Computed values

Within r²SCAN, Mn₈Co₅Pd₃ (Pm3̄m) (remark: the magnetic order is undecided) is found to have a total magnetic moment per atom of 2.27 Bohr magnetons per atom.
scheelite-type BaWO4 (I41/a) was studied in r2SCAN+rVV10, where its incompressibility equals 67 GPa. Measurements on it find a bulk modulus of 52 GPa (scheelite, 300 K, powder x-ray diffraction under pressure).